Benchmark for WSb2O6 (P-1)

Volume. Experiment gives 14.04 Å³/atom (295 K, diffraction). Calculations give 14.26 Å³/atom with r2SCAN and 14.19 Å³/atom with r2SCANh.